LaCo2Ge2 (space group I4/mmm)
functional: PET-OMat-S (machine-learned potential)
volume: 17.3 Å³ per atom

WTiO4 (space group Cmmm), at 8 GPa
functional: PET-OMAD-S (machine-learned potential)
volume: 10.4 Å³ per atom

WReO6 (space group #123), (001) plane strained biaxially by +1.5%
functional: PBE
volume: 14.1 Å³ per atom

LaIrGe3 (space group #107), at 4 gigapascals
functional: LDA
volume: 18.6 Å³ per atom

ordered Sn0.25Si0.75O2 (space group #65)
functional: rigid-ion Morse (force field)
volume: 9.2 Å³ per atom

AlTaO4 (space group #12)
functional: CHGNet 0.3.0 (machine-learned potential)
volume: 12.1 Å³ per atom
experiment: volume 11.73 Å³/atom (diffraction)

anti-rutile Ti2N, at 4 gigapascals
functional: r²SCAN
volume: 12.1 Å³ per atom
experiment: Ti2N (P42/mnm) at ambient pressure: volume 12.37 Å³/atom (diffraction)

TiW2N3 (space group #139)
functional: r²SCAN
volume: 10.2 Å³ per atom